1. Be5O4F2 in Amm2: HSE calculated band gap 7.27 eV
2. CaBiTe4 in P-3m1: r²SCAN formation energy -0.71 eV atom⁻¹
3. Au in P4132: r²SCAN cell volume per atom 18.1 Å³/atom [experiment: Au (Fm-3m): volume = 16.88 Å³/atom (293 K, diffraction)]
4. BeSn(PO4)2 in C2: r²SCAN formation energy -2.30 eV atom⁻¹
5. CuPdO2 in I4122, temperature: 300: Boltzmann equation in PET-MAD, on a structure that the potential relaxed and DFT didn't mean LTC at room temperature (phonon Boltzmann equation, machine-learned force field) 31.11 W/m·K, largest principal value of the lattice thermal conductivity tensor at room temperature (machine learning interatomic potential, phonon BTE) 32.61 W/m·K, lowest directional lattice thermal conductivity at room temperature from the Boltzmann transport equation with a machine-learning interatomic potential 28.11 W/m·K, lattice thermal conductivity anisotropy ratio κ_max/κ_min at room temperature (BTE, machine-learned potential) 1.16, orientation-averaged phonon thermal conductivity at room temperature excluding phonon-isotope scattering (BTE with MLIP force constants) 32.30 W/m·K, mode-averaged relative phonon linewidth ⟨Γ/ω⟩ (MLFF + BTE, 300 K) 0.94 %
6. O1-NiO2 in P-3m1, (0001)-oriented surface, without spin polarization: r2SCAN+U+rVV10 surface energy per unit area 0.20 J/m2
7. BeCN2 in Cmc21, (110)-oriented surface: r²SCAN ionisation energy 5.91 eV
8. SiC2 in R-3m, temperature: 900, bands: hse06, carriers: holes, doping: 19: AMSET without the carriers' screening of phonons (r2SCAN's bands fitted to HSE06's, with spin-orbit coupling) μ_h (AMSET, 900 K) 58 cm²/Vs, AMSET-calculated p-type mobility at 900 K along the axis with the second-highest mobility 49 cm²/Vs, fraction of hole scattering due to polar phonons in the pure crystal at 900 K 85 %, Fröhlich scattering rate for holes in the pristine material at 900 K 70.6 per ps, μ_h (p = 10¹⁹ cm⁻³, 900 K, AMSET) 43 cm²/Vs, AMSET electrical conductivity at 900 K for a hole concentration of 10¹⁹ cm⁻³ 68 S/cm
9. PrCuIn in P-62m: r²SCAN r2SCAN plasma frequency 2.89 eV, ρ(300 K) for 8 nm × 8 nm wire from r2SCAN 52.7 micro-ohm cm, electrical resistivity due to phonon scattering at 77 K, calculated with Ziman's formula and the r2SCAN functional 13.49 micro-ohm cm, Drude relaxation time at room temperature 9.0 fs, phonon-limited (1/ρ)(dρ/dT) at room temperature from r2SCAN 0.344 % per K, r2SCAN electrical resistivity anisotropy ratio (max/min) 1.97
10. Ge4SiO4TeSe5 in P-4: r2SCAN with the gap of HSE06, with independent particles 193 nm k value of the film 1.17, refractive index n of the film at 193 nm 2.25
11. Bi3Cu9Cd3SnS13 in R3, temperature: 300, mass of: Bi, mass: 121.8: Boltzmann equation in r2SCAN, with Bi's mass set to 121.8 orientation-averaged phonon thermal conductivity at room temperature from the Boltzmann transport equation using r²SCAN and a modified mass for one element 0.84 W/m·K, r2SCAN Boltzmann-transport lattice thermal conductivity κ_l along the best-conducting direction at room temperature after mass substitution on one element 0.85 W/m·K, lowest directional κ_L at room temperature (r2SCAN, phonon BTE, mass of one element altered) 0.84 W/m·K, lattice thermal conductivity anisotropy κ_max/κ_min at room temperature with one element's mass changed (BTE, r2SCAN) 1.01, mean phonon thermal conductivity of the isotopically pure crystal at room temperature from the Boltzmann transport equation in r2SCAN, with the mass of one element altered 0.84 W/m·K, mean phonon Γ/ω at room temperature (r2SCAN BTE, atomic mass of one species altered) 4.70 %
12. GaAl4B6 in R-3m, spin-orbit: if heavy: anisotropic Eliashberg theory in r2SCAN superconducting transition temperature from anisotropic Eliashberg theory in r2SCAN, including any correction for spin-orbit coupling 8.8 K
13. Sc2Ir2GeSi in Pmc21, element: Ge: r2SCAN, harmonic softest optical mode frequency at the Γ point (r2SCAN, negative for an unstable mode) 92 cm-1, highest optical phonon frequency at the Gamma point calculated with r2SCAN without LO/TO splitting 403 cm-1, minimum r2SCAN phonon frequency at cell-doubling zone-boundary points (negative if imaginary) 62 cm-1, frequency of the most unstable phonon mode from r2SCAN (negative, or 0 if all modes are stable) 0 cm-1, maximum phonon frequency (r2SCAN) 426 cm-1, r²SCAN mean phonon frequency 204 cm-1
14. RuIrBe2GaGe in P4mm: r²SCAN calculated density 10.40 g/cm3, energy relative to competing phases 110 meV per atom, cohesive energy per atom 5.00 eV atom⁻¹, total density of states (TDOS) at E_F 0.13 per eV per atom
15. Ta3O6N in Cm: Meep, on r2SCAN with the gap of HSE06 wire-grid polarization extinction ratio (PER) at 193 nm 34.7 dB, wire-grid pass-axis transmission (193 nm) 25 %
16. pyrite-type MgSe2: r²SCAN calculated density 4.48 g/cm3, energy relative to competing phases -11 meV per atom, cohesive energy per atom 3.25 eV atom⁻¹
17. La3Au3Sb4 in I-43d, temperature: 300, bands: hse06, carriers: electrons, doping: 19: AMSET without the carriers' screening of phonons (r2SCAN's bands fitted to HSE06's, with spin-orbit coupling) AMSET-calculated electron mobility μ_e at room temperature 427 cm²/Vs, electron mobility μ_e at room temperature along the second-highest-mobility axis (AMSET) 427 cm²/Vs, ratio of POP to total scattering rate for electrons in the pristine crystal at room temperature 97 %, inverse electron lifetime due to polar phonons in the impurity-free crystal at room temperature 13.1 per ps, AMSET carrier mobility at an n-type doping level of 10¹⁹ cm⁻³ and T = 300 K 312 cm²/Vs, electrical conductivity σ calculated with AMSET for 10¹⁹ cm⁻³ electron doping at room temperature 500 S/cm
18. ScW2C3 in P63/mcm: r²SCAN bulk modulus K 319 GPa
19. Li2Nb4O11 in R3c: HSE calculated band gap 4.32 eV
20. Rb2BrCl5 in Pmc21, (110)-oriented surface: r2SCAN+rVV10 surface energy per unit area 0.21 J/m2
21. CoBe4Al in P-6m2, spin-orbit: if heavy: phonons alone in r2SCAN, at 300 K electron-phonon resistivity ρ_e-ph at room temperature 17.57 micro-ohm cm, electron mean free path λ at room temperature (r2SCAN, with any SOC correction) 42.4 nm
22. SiS2 in I213: HSE calculated band gap 4.17 eV
23. InGeSe3 in R-3: r2SCAN+rVV10 total magnetic moment per atom 0.00 Bohr magnetons per atom
24. NaCuO2 in C2/m, temperature: 300: Boltzmann equation in r2SCAN+U Tr(κ_ph)/3 at room temperature from the phonon Boltzmann equation at the r2SCAN+U level 18.93 W/m·K, r2SCAN+U phonon thermal conductivity at room temperature in the direction of poorest heat conduction 5.86 W/m·K, maximum-to-minimum directional phonon thermal conductivity ratio at room temperature from r²SCAN+U 7, r2SCAN+U average phonon linewidth-to-frequency ratio at room temperature 1.8 %, relative contribution of phonon coherences to the lattice thermal conductivity at room temperature (BTE, r2SCAN+U) 1.11 %
25. ThP in Fm-3m: r²SCAN calculated density 8.64 g/cm3, energy relative to competing phases -310 meV per atom, cohesive energy per atom 6.40 eV atom⁻¹, total density of states (TDOS) at E_F 0.60 per eV per atom [experiment: density = 8.81 g/cm³ (NaCl type, 298 K, P-deficient), cohesive energy = 1270 kJ/mol, or 6.581 eV per atom (heats of formation)]
26. PaRuGe in Pnma: r²SCAN total magnetic moment per atom 0.00 Bohr magnetons per atom
27. CuIn7Se10 in P1, temperature: 300: Boltzmann equation in r2SCAN r²SCAN-calculated mean κ_ph at room temperature 1.47 W/m·K, r2SCAN BTE phonon thermal conductivity κ_ph in the direction of poorest heat conduction at room temperature 1.16 W/m·K, κ_L,max/κ_L,min at room temperature (r2SCAN, BTE) 1.52, mean relative spectral width of the phonon modes at room temperature from Boltzmann transport theory at the r²SCAN level 2.23 %, coherence fraction κ_C/(κ_P + κ_C) at room temperature from r2SCAN BTE calculations 6.52 %
28. Ca4VO5 in I4/m: r2SCAN+U bulk modulus K 126 GPa
29. CoTiTa2O8 in Immm: r2SCAN+U calculated band gap 2.38 eV
30. chalcopyrite ZnSiSb2, carriers: holes: a model fitted to full electron-phonon transport (PBEsol, on bands fitted to HSE06's, with spin-orbit coupling) optimal orientation-averaged p-type S²σ from a model fitted to full e-ph matrix elements 37 μW/(cm K²)
31. ZnRuO4 in P2/c: HSE calculated band gap 1.18 eV
32. Pt2Ga2Al in P-3m1: r²SCAN shear modulus 60 GPa, modulus of elasticity in tension 160 GPa